Computed values

Task: estimate the r2SCAN result for Cd1 Pt1 Zr6 in #200.
Answer: V/N 21 Å³ per atom

Task: estimate the PBEsol result for Au1 C2 Nb2 S1 Ta1 in #160.
Answer: mass per unit volume 10.66 g/cm^3, energy above the convex hull of competing phases 33 meV atom⁻¹ and electronic density of states at the Fermi level N(E_F) 0.52 per eV per atom

Q: What does r2SCAN give for ilmenite-type magnesium titanium trioxide?
A: The bulk elastic modulus is 179 GPa.
In the lab, it shows a bulk modulus of 161 GPa (single crystal, high-pressure single-crystal X-ray diffraction).

Q: What does HSE06 give for YAu3Sc2O6 in P63/mcm?
A: The computed smallest direct gap is 3.19 eV, the computed electronic band gap E_g with SOC included is 2.93 eV, the mass per unit volume is 8.17 g/cm^3 and the energy above the convex hull of competing phases is 35 meV atom⁻¹.

Task: estimate the r2SCAN result for B1 I8 Nd1 Y1 in #5.
Answer: mass per unit volume 3.84 g/cm^3 and energy above the convex hull of competing phases 31 meV atom⁻¹

Task: estimate the r2SCAN result for Cu2 Mo4 O13 in #2.
Answer: bulk elastic modulus 59 GPa

Task: estimate the r2SCAN result for B2 C6 Tl1 in #191.
Answer: V/N 14 Å³ per atom

Task: estimate the HSE06 result for Al2 As4 Si1 Zn1 in #121.
Answer: net spin moment 0.0 μ_B/atom

Q: What does r2SCAN+rVV10 give for La3 O1 Sn1(100) in #221?
A: The specific surface energy is 1.0 J/m^2.

Task: estimate the r2SCAN+rVV10 result for Hf8 In1 Sb4 Si8 Te4 in #65.
Answer: surface energy weighted by Wulff facet area fractions 0.57 J/m^2, area fraction of the dominant facet family in the Wulff shape 70 %, flatness of the equilibrium crystal habit 5.03, degree of elongation of the equilibrium particle shape 1.02, Wadell sphericity of the Wulff polyhedron 0.62 and E_form (5 nm NP) -0.493 eV/atom

Task: estimate the r2SCAN result for the (001) surface of PdBi2 in I4/mmm.
Answer: specific surface energy 0.2 J/m^2

Q: What does the study of adsorption in HSE06 (starting from r2SCAN's structures) give for the (100) surface of Ba3V4O13 in C2/c?
A: The energy of adsorption of OH from the Heyd–Scuseria–Ernzerhof (HSE06) functional is 2.46 eV.